O3PbSn (space group R-3) / HSE06 / computed band gap: 4.31 eV; vs experimental value: O3PbSn (Fd-3m): band gap 2.8 eV (powder, UV-vis diffuse reflectance)